compound	symmetry	case	experimental value	method	remark	result
tetragonal LiSrP	P4/nmm, #129	-	-	SOGGA	-	theoretical lowest direct band-gap energy E_dir 0.633 eV
tetragonal BaTa2P2	I4/mmm, #139	-	-	PBEsol	-	electronic DOS in a window of about ±0.2 eV centered on the Fermi energy 0.410 states/eV per atom; direction-averaged ω_p 4.173 eV; Drude plasma frequency for light polarized in the basal plane 4.692 eV; bare c-axis plasma frequency ω_p,c 2.866 eV; mean ρ_0 × λ over crystal directions 17.23 10⁻¹⁶ Ω m²; (ρλ)_ab 14.26 10⁻¹⁶ Ω m²
10H-ZnS	P63mc	-0.75% biaxial strain in the (11-20) plane	unstrained ZnS (phase not stated): electronic permittivity = 5.17, refractive index = 2.368 (single crystal, at 589.3 nm, 300 K)	r²SCAN	-	minimum optical phonon frequency ω_min at the Γ point (imaginary modes negative) 27.56 1/cm; average high-frequency dielectric constant 5.425; directionally averaged long-wavelength refractive index 2.329
tetragonal CdSb2	I4122, #98	biaxially strained by +0.75% in the (110) plane	-	r²SCAN	-	a 8.731 Å; lattice constant c 5.112 Å; mass density 6.067 g/cc; average nearest-neighbor distance 2.866 Å; shortest bond length from Cd to its first coordination sphere 2.927 Å; distance from Cd to its farthest first-shell neighbor 2.935 Å
rhombohedral CuAl4InO8	R3m, #160	-	-	LDA	doubtful	hole conductivity effective mass (directional harmonic mean) 4.603 m_e
tetragonal sodium tetrathiotantalate (Na3TaS4)	I-42m, #121	-	-	AM05	-	mean atomic volume 28.6 Å³ per atom
tetragonal TiIr	-	-	volume = 14.74 Å³/atom (diffraction)	MACE-MPA-0 (machine-learned potential)	-	mean atomic volume 14.9 Å³ per atom
InGa2AlAs4	R3m	-	-	PET-MAD-S 1.6 (machine-learned potential)	-	mean atomic volume 24.2 Å³ per atom
monoclinic OsRuSb4	P2/m, #10	-	-	r²SCAN	-	mass density 9.977 g/cc; average nearest-neighbor distance 2.643 Å; a 5.971 Å; unit cell dimension b 3.229 Å; lattice constant c 6.718 Å; cell angle beta (conventional cell) 90.07 degrees
tetragonal Zn2YSnN	P4/mmm, #123	-	-	r²SCAN	-	enthalpy of formation -0.37 eV atom⁻¹
tetragonal YTiN	P4/nmm, #129	-	-	HSE06	-	minimum optical phonon frequency ω_min at the Γ point (imaginary modes negative) 154.8 1/cm
Pt2AuCu	P4/mmm	-	-	r²SCAN	-	electronic DOS in a window of about ±0.2 eV centered on the Fermi energy 0.840 states/eV per atom; Fermi-surface average of v_F 4.122 10⁵ m/s
rhombohedral ordered Mg0.5Zn0.5Se	R3m, #160	biaxially strained by -1.5% in the (0001) plane	-	PET-OMat-S (machine-learned potential)	-	direction-averaged lattice contribution to the thermal conductivity at 300 K 12.61 W m⁻¹ K⁻¹; κ_L (⊥ c, 300 K) 12.97 W m⁻¹ K⁻¹; κ_L along the c axis at 300 K 11.88 W m⁻¹ K⁻¹; Tr(κ_L)/3 at 300 K with zero isotopic mass variance 13.30 W m⁻¹ K⁻¹
MgGa2	R-3m	-	-	SevenNet-0 (machine-learned potential)	-	stiffness matrix element C44 23.05 GPa; ν (Hill average) 0.385; isotropic aggregate V_P 3.819 km/s; S-wave velocity of the polycrystalline material 1.653 km/s; Debye temperature from elastic constants 198.8 K
monoclinic gallium sesquioxide (Ga2O3)	C2/m, #12	-	Ga2O3 (β, C2/m): highest zone-centre phonon = 763 cm⁻¹ (298 K, Ag(10), highest Raman-active mode)	PBEsol	without LO-TO splitting	top zone-centre optical mode 716 1/cm
tetragonal Ca4Zr3O10	I4/mmm, #139	-	-	r2SCAN+rVV10	-	theoretical electronic band gap 3.70 eV
trigonal MgCd3Zn2Se6	P3m1, #156	biaxially strained by +2.4% in the (11-20) plane	-	TM	-	theoretical electronic band gap 0.84 eV
monoclinic KTlPbI4	Cm, #8	-	-	PBE0	-	highest Γ-point phonon frequency of the simulation cell 99.86 1/cm; energy relative to the composition-weighted average of Tl2PbI4 and K2PbI4 in their C2/m forms -0.120 meV per atom
orthorhombic CsRb2KI4	Cmmm, #65	-	-	PBEsol	-	bulk elastic modulus 11 GPa
K3TeO4Cl	P-43m	-	-	MACE-MPA-0 (machine-learned potential)	without LO-TO splitting	top zone-centre optical mode 720 1/cm
Mg4Zn3O7	I4/mmm	-	-	PBEsol	-	electron effective mass m* 0.34 m_e
LuAuSi	P63mc	-	LuAuSi (P-6m2): volume = 18.79 Å³/atom (diffraction)	AM05	-	mean atomic volume 18.6 Å³ per atom
orthorhombic Zn2CdHgS3Se	Amm2, #38	biaxially strained by +2.25% in the (100) plane	-	PBEsol	without LO-TO splitting	top zone-centre optical mode 286 1/cm
monoclinic Cs3RbLi2P2	Pm, #6	-	-	HSE06	-	mean atomic volume 34.6 Å³ per atom
Ba6SeTe3S2	C2	-	-	LDA	doubtful: it includes the strain energy of another functional's geometry	enthalpy of formation -2.10 eV atom⁻¹
tetragonal CaTiN2	P4/nmm, #129	-	-	HSE06	-	theoretical lowest direct band-gap energy E_dir 1.953 eV
ScNi2P2	I4/mmm	-	-	r²SCAN	-	phonon contribution to the basal-plane electrical resistivity at 300 K 19.45 μΩ-cm; phonon-limited resistivity along the c axis at 300 K 12.94 μΩ-cm; EPC constant λ 0.242; mean free path l_e of conduction electrons at 300 K 10.53 nm
delta′-dititanium nitride	-	-	-	HSE06	-	electronic DOS in a window of about ±0.2 eV centered on the Fermi energy 0.271 states/eV per atom
tetragonal LiSr2AsO	P4/mmm, #123	-	-	SevenNet-l3i5+D3(BJ) (machine-learned potential)	-	Hill shear modulus 33.15 GPa; VRH Young's modulus 81.92 GPa; stiffness matrix element C11 101.6 GPa; stiffness matrix element C12 22.64 GPa; stiffness matrix element C13 31.16 GPa; stiffness matrix element C33 91.31 GPa
trigonal CoNi2In2	P3m1, #156	-	-	PET-OMat-S (machine-learned potential)	-	bulk elastic modulus 106 GPa
orthorhombic V5Al	Cmmm, #65	at 5 gigapascals	-	HISS	-	theoretical electronic band gap 0.00 eV
TaMoCo6	P-6m2	-	-	PBEsol	-	mean atomic volume 11.3 Å³ per atom